Q: What does r²SCAN+U give for MnCa₄O₅ (No. 87)?
A: The ρ is 3.72 g/cm3 and the formation energy with respect to competing phases is 16 meV per atom.

Q: What does DFT-r2SCAN give for BiNdTe (No. 129) (remark: 4f moments left out)?
A: The magnetization M is 0.00 μB per atom.

Task: estimate the DFT-HSE06 result for MgCN2 (R-3m) (temperature: 300).
Answer: lattice part of the thermal conductivity parallel to c at 300 K (Boltzmann transport theory, HSE06 hybrid DFT) 26.03 W/m·K

Task: estimate the DFT-r2SCAN result for Ca₂K₂Ge₂O₇ (No. 162).
Answer: bulk modulus 91 GPa

Q: What does DFT-r2SCAN give for Li2CuSb (F-43m)?
A: The ρ is 5.30 g/cm3, the formation energy with respect to competing phases is 33 meV per atom and the cohesion energy is 2.87 eV per atom.

Task: estimate the DFT-r2SCAN result for As₂S₅ (diarsenic pentasulfide) (No. 43).
Answer: ρ 2.43 g/cm3, formation energy with respect to competing phases 47 meV per atom and cohesion energy 3.00 eV per atom

Task: estimate the DFT-r2SCAN result for Zn₅Ca (No. 191) (spin-orbit: if heavy).
Answer: phonon-limited resistivity at 300 K along the most conductive direction (r2SCAN, with any spin-orbit correction) 9.37 uOhm cm, maximum-to-minimum directional resistivity ratio from r2SCAN with any spin-orbit coupling correction 1.53, ρ_ph(77 K) from Ziman's resistivity formula 2.23 uOhm cm, r2SCAN phonon-limited temperature coefficient of resistivity α at 300 K with any correction for spin-orbit coupling 0.352 % per K, r2SCAN Drude scattering time τ of electrons at 300 K, including any SOC correction 10.1 fs and Drude plasma energy at the r2SCAN level, with any correction for the spin-orbit interaction 6.30 eV

Q: What does DFT-r2SCAN give for Nd3TmO6 (R-3)?
A: The G is 55 GPa and the Young's modulus is 145 GPa.

Q: What does DFT-r2SCAN give for the (0 0 1) surface of CuCoFe₂ (No. 139)?
A: The surface formation energy is 2.36 J m⁻².

Q: What does r²SCAN+rVV10, harmonic give for Th₅SbTe₄ (No. 123)?
A: The one-dimensional root-mean-square displacement of tellurium at 298 K from dispersion-corrected r2SCAN is 0.0772 Å.

Q: What does DFT-PBEsol give for GaV₃C (No. 63)?
A: The logarithmic average phonon frequency ω_log is 23.5 meV, the λ_L (clean limit) is 87 nm, the clean-limit coherence length is 385 nm and the electron–phonon coupling constant times mean square phonon energy is 398 meV².

Q: What does r²SCAN+rVV10 give for PrCsS₂ (No. 194)?
A: The mean atomic volume is 31.3 Å³/atom.

Q: What does DFT-r2SCAN give for Al₂C₃N₆ (No. 167)?
A: The magnetization M is 0.00 μB per atom.

Task: estimate the r²SCANh result for melilite-type Be₂Er₂GeO₇.
Answer: mean atomic volume 10.6 Å³/atom
In experiments on Be2Er2GeO7 (P-421m), the volume is 10.86 Å³/atom (diffraction).

Task: estimate the strained cells' levels (r²SCAN, without spin-orbit coupling) result for AlKTe₂ (No. 140).
Answer: electron deformation potential 0.8 eV

Q: What does HSE06, on the structure from r²SCAN give for HgAg₂SiSe₂S₂ (No. 5)?
A: The ε_∞ (HSE06) is 6.76.

Task: estimate the DFT-r2SCAN result for the (1 0 1) surface of Al₃Pt₄Pr₂ (No. 64).
Answer: surface formation energy 1.31 J m⁻²

Q: What does DFT-HSE06 give for NdCuOTe (P4/nmm) (remark: 4f levels left out)?
A: The theoretical VBM–CBM gap is 2.26 eV.
Experiment gives it a band gap of 2.26 eV (293 K, optical absorption edge).

Task: estimate the DFT-r2SCAN result for Li3LuCl6 (C2).
Answer: ρ 3.13 g/cm3, formation energy with respect to competing phases 4 meV per atom and cohesion energy 3.95 eV per atom

Q: What does ensemble Monte Carlo (on r²SCAN's valleys corrected by HSE06, with an input set by hand) give for AlGeTe (No. 166) (bands: hse06, direction: fastest, kelvin: 300, field: 20, length: 50, height: 0.01) (remark: with an input chosen by hand)?
A: The maximum electron drift velocity is 0.62 10⁷ cm/s, the field required for 90% of maximum electron velocity is 18 kV/cm, the drop in electron drift velocity from its peak to its value at twice the peak field is 7 %, the drift velocity of electrons in an electric field of 20 kV/cm is 0.582 10⁷ cm/s, the average electron energy at 20 kV/cm is 0.083 eV and the average electron transit velocity for the first 50 nm traveled in a 20 kV/cm field is 0.57 10⁷ cm/s.

Q: What does DFT (LDA) give for HfSBr (No. 160)?
A: The ρ is 7.41 g/cm3, the formation energy with respect to competing phases is 153 meV per atom and the electronic density of states at the Fermi level N(E_F) is 0.89 per eV per atom.

Task: estimate the r²SCANh result for Cs₂Se₃ (No. 36).
Answer: theoretical VBM–CBM gap 1.67 eV

Task: estimate the r²SCANh result for MgAg₂GeSe₄ (No. 7).
Answer: formation enthalpy -0.59 eV per atom

Task: estimate the DFT-r2SCAN result for CoPrSrO₄ (No. 107).
Answer: proportion of the positive part of the thermal expansion coefficient α at 300 K cancelled by phonons with Grüneisen parameter γ < 0, from the r2SCAN functional 0.00 % and r2SCAN full-QHA average linear CTE at 300 K 9.9 ×10⁻⁶ K⁻¹

Task: estimate the DFT-r2SCAN result for Sc₂RaF₈ (No. 12).
Answer: electronic dielectric permittivity ε_el (r2SCAN meta-GGA) 2.71

Task: estimate the DFT-r2SCAN result for Zr6CN2 (P-31m).
Answer: formation enthalpy -1.13 eV per atom

Q: What does DFT-r2SCAN give for PbCa₂GeN₄ (No. 31)?
A: The formation enthalpy is -0.40 eV per atom.

Task: estimate the DFT-r2SCAN result for the (112) surface of Cu2BeSnS4 (I-4) (remark: may be polar).
Answer: surface formation energy 0.54 J m⁻²

Q: What does Boltzmann equation in r²SCAN+rVV10 give for AlHg₂CuTe₄ (No. 31)?
A: The coherence fraction κ_C/(κ_P + κ_C) at 300 K from r2SCAN BTE calculations is 7.90 %, the anisotropy factor κ_lat(max)/κ_lat(min) at T = 300 K from the BTE with the r2SCAN meta-GGA is 1.66, the κ_lat along the lowest-conductivity axis (T = 300 K, BTE, r²SCAN) is 0.83 W/m·K, the mean ratio of phonon line width to phonon frequency at 300 K (DFT-BTE, r2SCAN) is 4.37 % and the orientation-averaged phonon thermal conductivity at 300 K from r²SCAN Boltzmann transport calculations is 1.07 W/m·K.

Task: estimate the DFT-HSE06 result for MnNa₂S₂ (No. 72).
Answer: theoretical direct band gap 3.63 eV

Q: What does DFT-r2SCAN give for Co(SCN)₂ (cobaltous thiocyanate) (No. 12)?
A: The G is 11 GPa and the Young's modulus is 28 GPa.

Q: What does derived from AMSET without the carriers' screening of phonons (r²SCAN's bands fitted to HSE06's, with spin-orbit coupling), and from the phonons' Boltzmann equation (r²SCAN+U) give for scheelite strontium tungsten oxide?
A: The peak n-type ZT at 600 K with the lattice thermal conductivity scaled from 300 K is 0.0592.